Calculations on C40 CrSi2 with LDA yield a calculated largest E_g near the Fermi energy of 0.298 eV and a calculated HOMO-LUMO gap of 0.298 eV. In the lab, CrSi2 (P6222) shows a band gap of 0.35 eV.

Calculations on PtNi2CuAl6(11-20) surface (P3m1, no. 156) (6.1 Å thick film) with r2SCAN+rVV10 yield a vacuum work function of 4.8 eV.

Calculations on the (100) surface of MnGaGe (P4/nmm) (5.9 Å film) with GGA-PBE yield a magnetic moment per atom of 1.0 μB/atom.

With GGA-PBE, we obtain for Fe3NiAs8 (P2/m, no. 10) a mean bond length at the As site for 3-fold coordination of 2.381 Å.

With GGA-PBEsol, we obtain for a neutral Pt-on-Ge antisite defect (Pt_Ge) in Pt4GeSi (C2/m, no. 12) (24-atom supercell, referenced to the pure elements) an E_f of 2.7 eV.

With r2SCAN+D3(BJ), we obtain for Ge3Si (Imm2, no. 44) a calculated smallest direct gap of 0.444 eV.

With GGA-PBEsol, we obtain for a neutral Ni vacancy in L11 NiCu (R-3m) (32-atom cell) (remark: doubtful) a N(E) within ~0.4 eV of E_F of 0.924 states/eV per atom, a spin polarization near the Fermi level of -17.99 % and a total magnetic moment per cell of 2.602 Bohr magnetons.

With GGA-PBEsol, we obtain for Ag substituting for Pd in Pd (Fm-3m) (1 in 27) (remark: doubtful: it includes the strain energy of another functional's geometry) a substitution energy of 0.0 eV.

With revPBE, we obtain for a (0001) film of Ti (about 14 Å thick) a N(E) within ~0.2 eV of E_F of 1.511 states/eV per atom.

Calculations on GeSiO4 (F222, no. 22) with GGA-PBE yield a cell volume per atom of 15 Å³/atom.

With LDA, we obtain for a neutral P vacancy (V_P) (next to 3 B and 1 Ga) in GaBP2 (R3m, no. 160) (28-atom supercell under +1% (0001) biaxial strain ({111} of the parent cubic lattice), pure-element chemical potentials) (remark: doubtful: it includes the strain energy of another functional's geometry) an E_f of 3.7 eV.

With PBE+U, we obtain for ZrHf2GeO8 (Pmm2, no. 25) a conduction-band effective mass of 0.78 m_0.

With r²SCAN, we obtain for a 2D sheet of HfS3 (P21/m, no. 11) (3-layer slab) an ionization potential of 6.2 eV.

With GGA-PBEsol, we obtain for a neutral Ti vacancy (site 3 of 3) in Ti4GeSi7 (C2) (24-atom cell) a N(E) within ~0.4 eV of E_F of 0.446 states/eV per atom.

With GGA-PBEsol, we obtain for MnFe2O4 (Fd-3m, no. 227) a cell volume per atom of 10 Å³/atom. When MnFe2O4 (Fd-3m) is measured, the volume is 10.96 Å³/atom (diffraction).

Calculations on a sheet of Pt4Te5S3 with HSE06@PBE (remark: doubtful) yield an ionization potential of 5.0 eV.

Calculations on HfTi2SiO8 (Pm, no. 6) with revPBE (remark: doubtful: it includes the strain energy of another functional's geometry) yield an E_form of -2.9 eV per atom.

With PET-OMat-S (machine-learned potential), we obtain for Si3Ge5 (P-43m) a G_H of 50.69 GPa, a modulus of elasticity (Hill average) of 122.1 GPa, a mixing energy relative to Si and Ge in the Fd-3m structure of 22.04 meV/atom, a ν_VRH of 0.204, an estimated Vickers hardness (empirical correlation) of 7.654 GPa and a v_L (polycrystal) of 5.734 km/s.

Calculations on Bi substituting for Se (Bi_Se) (site 1 of 3) in a sheet of PdTa2S3Se3 (substitution level 1/9) with LDA yield a N(E) within ~0.4 eV of E_F of 0.228 states/eV per atom.

With GGA-PBE, we obtain for a 2D sheet of SnPtSe4 (C2/m, no. 12) (2-layer slab) an ionization potential of 5.3 eV.

Calculations on Si (C2/m, no. 12) with r²SCAN yield a cell volume per atom of 21 Å³/atom. Experiment gives Si (Fd-3m) a volume of 20.02 Å³/atom (298 K, diffraction).

Calculations on cubic LiI with HSE06@PBE yield a calculated largest E_g near the Fermi energy of 5.214 eV and a calculated HOMO-LUMO gap of 5.214 eV. As measured, it has a band gap of 6.1 eV (rock salt, mostly low-temperature values).

With r²SCAN, we obtain for the (10-10) surface of Ti3CN2 (P-3m1) (5.2 Å film) a calculated bandgap energy of 0.0 eV.

With PBE+D3(BJ), we obtain for 1T-HfSe2 (P-3m1) a calculated largest E_g near the Fermi energy of 0.265 eV and a calculated HOMO-LUMO gap of 0.265 eV. Experiment gives HfSe2 (P-3m1) a band gap of 1.13 eV (CdI2 type, indirect, optical absorption).